{"formula": "4H-SiC(101̄0) surface", "case": "H-terminated 8.0 Å slab", "xc": "PBE0@PBE", "theoretical smallest direct gap [eV]": 4.434, "experimental value": "bulk SiC (3C, F-43m): smallest direct gap 6.0 eV (298 K)"}
{"formula": "PbSiCS", "sg": "R3m, no. 160", "case": "freestanding sheet, 2L", "xc": "revPBE+D3(BJ)+SOC", "theoretical smallest direct gap [eV]": 0.370}
{"formula": "HfSSe", "sg": "P3m1, no. 156", "case": "freestanding sheet, 5L", "xc": "HSE06@PBE", "theoretical smallest direct gap [eV]": 2.493}
{"formula": "WMoSe4", "sg": "Pmma", "case": "sheet, 1 layer", "xc": "r²SCAN+rVV10", "theoretical smallest direct gap [eV]": 1.594, "experimental value": "bulk WMoSe4 (alloy, P63/mmc): smallest direct gap 1.6 eV (80 K, reflectance)"}
{"formula": "Ca₂PbO₄(010) surface", "sg": "Pbam, no. 55", "case": "film thickness 9.9 Å", "xc": "PBE", "theoretical smallest direct gap [eV]": 1.785}
{"formula": "BiSb3SeTe5", "sg": "Cm", "case": "sheet, 2 layers", "xc": "HSE06", "theoretical smallest direct gap [eV]": 0.646}
{"formula": "K4SeTe", "sg": "R-3m", "case": "(11-20) surface, 8.3 Å film", "xc": "HSE06@PBE", "theoretical smallest direct gap [eV]": 2.396}
{"formula": "W₂MoS₄Se₂", "sg": "Cm, no. 8", "case": "freestanding sheet, 1L", "xc": "HSE06@PBE", "theoretical smallest direct gap [eV]": 2.325}